How well do first-principles methods describe PNH2F2 (P21/c)?

Volume. Calculations give 11.26 Å³/atom with r2SCAN+rVV10 and 11.57 Å³/atom with r2SCAN+D4. Experiment gives 12.36 Å³/atom (diffraction).